Calculated properties

Compound & Space group & Case & Method & Remark & Result & lab value \\
\hline
Co (cobalt metal) & Fm$\bar{3}$m & - & DFT (LDA) & - & elastic Debye temperature 553.9 K & Debye temperature 410 K (cubic) \\
LiAg3O2 & Pn-3m & - & WC & - & density of states within about 0.4 eV of the Fermi level 0.540 states/eV per atom & - \\
SSe$_{5}$V$_{2}$Zr & P3m1 & - & DFT (LDA) & doubtful: it includes the strain energy of another functional's geometry & energy of formation -0.93 eV per atom & - \\
HfVO4 & P21 & spins alternating (010) planes & hybrid DFT (HSE06) & - & computed smallest direct gap 2.674 eV; largest spin moment on one atom 1.007 μB & - \\
ordered Ta$_{0.25}$Nb$_{0.75}$P & Pmm2 & - & DFT (PBEsol) & - & energy of formation -1.09 eV per atom & - \\
C$_{2}$MoSi & P3m1 & +2.4% biaxial strain in the (0001) plane & PET-OMat-S (machine-learned potential) & - & volume 12.0 Å³ per atom & - \\
ordered Cd$_{0.6}$Zn$_{0.4}$S$_{0.8}$Se$_{0.2}$ & R3m & - & revPBE+D3(BJ) & - & computed band gap 0.72 eV & - \\
AsIMg$_{2}$ & R3m & - & DFT (LDA) & doubtful & hole mass (harmonic mean over directions) 0.303 m_e & - \\
fluorite-type magnesium difluoride & - & - & PET-OMAD-S (machine-learned potential) & - & lowest optical phonon at the zone centre (negative if imaginary) 255.8 cm⁻¹ & - \\
CoPt2Al2 & Imm2 & - & MACE-MPA-0 (machine-learned potential) & - & bulk modulus 179 GPa & - \\
SeSnTe & P6$_{3}$mc & - & rev-vdW-DF2 & without LO-TO splitting & top optical phonon 150 cm⁻¹ & - \\
CaFeGeIn$_{3}$ & Cmcm & - & DFT (PBE) & - & net moment 0.00 μB per atom & - \\
TaNbN2 & Imm2 & - & DFT (PBE) & - & lowest optical phonon at the zone centre (negative if imaginary) 190.2 cm⁻¹ & - \\
ordered W$_{0.5}$Mo$_{0.5}$Se$_{0.5}$STe$_{0.5}$ & - & ultrathin sheet, +0.8% uniaxial strain along a shortest lattice vector & DFT (PBEsol) & - & lattice constant a 3.290 Å; lattice constant b 5.623 Å; mean distance to the nearest neighbour 2.468 Å; height between the outermost atoms 3.430 Å; shortest distance from S to its first shell of neighbours 2.392 Å; longest distance from S to its first shell of neighbours 2.418 Å & - \\
O$_{4}$TaV & Cmmm & - & DFT (PBE) & - & volume 11.3 Å³ per atom & - \\
Al$_{4}$Co$_{2}$Pt & Cm & - & r2SCAN+rVV10 & - & net moment 0.25 μB per atom & - \\
RuSn$_{2}$ & I4/mcm & at 10 GPa & DFT (r2SCAN) & - & volume 18.4 Å³ per atom & RuSn2 (I4/mcm) at ambient pressure: volume 19.37 Å³/atom (diffraction) \\
Bi$_{2}$GeSeTe$_{3}$ & Imm2 & - & PBE0 & - & computed band gap 0.58 eV & - \\
Bi$_{2}$SnSr & I4/mmm & +1.6% uniaxial strain along [110] & LDA (VWN) & - & density of states within about 0.2 eV of the Fermi level 0.595 states/eV per atom & - \\
AuI$_{4}$In & R$\bar{3}$m & - & PBE+D3(BJ) & - & energy of formation -0.46 eV per atom & - \\
Ba2PbSnO6 & P4/mmm & - & DFT (PBEsol) & - & volume 14.9 Å³ per atom & - \\
Ge$_{2}$PdPt & P4mm & started as Pmm2 & DFT (PBE) & - & computed band gap 0.00 eV & - \\
Na3TaNb2O9 & P-3m1 & +3% biaxial strain in the (0001) plane, other dimensions held & DFT (PBE) & - & mean distance to the nearest neighbour 2.186 Å; shortest distance from O to its first shell of neighbours 2.024 Å; longest distance from O to its first shell of neighbours 2.029 Å & - \\
Ag6Al5GaO12 & P-31m & - & DFT (PBEsol) & - & mean electron mass 0.47 electron masses & - \\
ordered Sc$_{0.5}$In$_{0.25}$Al$_{0.25}$N & C2/m & - & PBE+SOC & - & computed smallest direct gap 1.850 eV & - \\
ordered Mg$_{0.2}$Zn$_{0.8}$O & R$\bar{3}$m & - & DFT (PBE) & - & volume 10.1 Å³ per atom & - \\
Ta5SiC6 & P31m & - & DFT (PBEsol) & - & density of states within about 0.4 eV of the Fermi level 0.351 states/eV per atom & - \\
ordered Ta$_{0.5}$Nb$_{0.5}$Al$_{5}$ & P312 & - & DFT (PBE) & doubtful & density of states within about 0.4 eV of the Fermi level 0.489 states/eV per atom & - \\
TiN (titanium(III) nitride) & - & -1.5% uniaxial strain along [001] & MEAM (force field) & without LO-TO splitting & top optical phonon 526 cm⁻¹ & - \\
O$_{6}$Si$_{2}$Sn & C222 & at 5 GPa & DFT (r2SCAN) & - & volume 15.2 Å³ per atom & - \\
NaNbO$_{6}$Sb$_{2}$ & P4mm & - & DFT (PBE) & - & volume 15.0 Å³ per atom & - \\
Mo$_{2}$C (molybdenum hemicarbide) & Pbcn & -3% uniaxial strain along [100] & PET-MAD-S 1.6 (machine-learned potential) & - & energy relative to the unstrained cell 7.353 meV/atom; uniaxial stress, positive in tension -6.710 GPa & - \\